Simulation summary

## rhombohedral Na2BiSbO6 (space group R3), +0.5% isotropic strain within the (0001) plane
PBE+D3(BJ) results
remark: doubtful
hole eff. mass (directional harmonic avg.): 5.564 m_e

## orthorhombic Sn5GeSi4 (space group Imm2), -3% isotropic strain within the (001) plane
PET-OMat-S (machine-learned potential) results
atomic volume: 27.2 Å³ per atom

## monoclinic Hf4Ti3N7 (hafnium titanium nitride) (space group C2/m), +1% axial strain in the [010] direction
DFT (PBEsol) results
density of electronic states g(E) within roughly 0.4 eV on either side of the Fermi level: 0.373 states/eV per atom
E(ε) − E(0): 1.385 meV atom⁻¹
uniaxial tensile stress (negative in compression): 3.982 GPa

## wurtzite GaN (space group P63mc), -1.5% biaxial strain in the (0001) plane
PET-OMat-S (machine-learned potential) results
E(ε) − E(0): 6.851 meV atom⁻¹
mean in-plane stress (negative in compression): -6.329 GPa

## orthorhombic InB7N8 (space group Cmm2), at p = 8 GPa
rev-vdW-DF2 results
remark: doubtful
hole eff. mass (directional harmonic avg.): 0.714 m_e

## trigonal SnSi3 (tin silicide) (space group P3m1), +0.8% isotropic strain within the (0001) plane
r2SCAN meta-GGA results
computed band-gap energy: 0.24 eV

## trigonal Zr3Se4Te2 (space group P-3m1)
LAK results
density of electronic states g(E) within roughly 0.2 eV on either side of the Fermi level: 0.198 states/eV per atom

## tetragonal WO2F (space group P4/mmm)
PW91 results
density of electronic states g(E) within roughly 0.2 eV on either side of the Fermi level: 0.339 states/eV per atom
mean magnitude of the group velocity on the Fermi surface: 6.042 10⁵ m/s

## monoclinic HfWTi2Si4 (hafnium tungsten titanium silicide) (space group Pm), -3% isotropic strain within the (001) plane
DFT (PBEsol) results
unit cell dimension a: 4.843 Å
cell parameter along the b axis: 3.573 Å
length of lattice vector c: 6.677 Å
density: 8.198 g/cm3
mean distance to the closest neighbouring atom: 2.429 Å
shortest center-to-vertex distance in the Hf coordination polyhedron: 2.551 Å

## orthorhombic NaFeH4 (sodium iron hydride) (space group Cmmm)
DFT-LDA results
ΔE_f: -0.02 eV per atom

## scheelite-type NaO4I (space group I4_1/a), at p = 12 GPa
DFT-LDA results
atomic volume: 10.9 Å³ per atom
measured: NaO4I (I41/a) at ambient pressure: volume 14.18 Å³/atom (diffraction)

## cubic Li3BaGaTe4 (lithium barium gallium telluride) (space group P-43m)
PET-OMAD-S (machine-learned potential) results
lowest ω_opt(Γ) (< 0 if imaginary): 41.56 cm^-1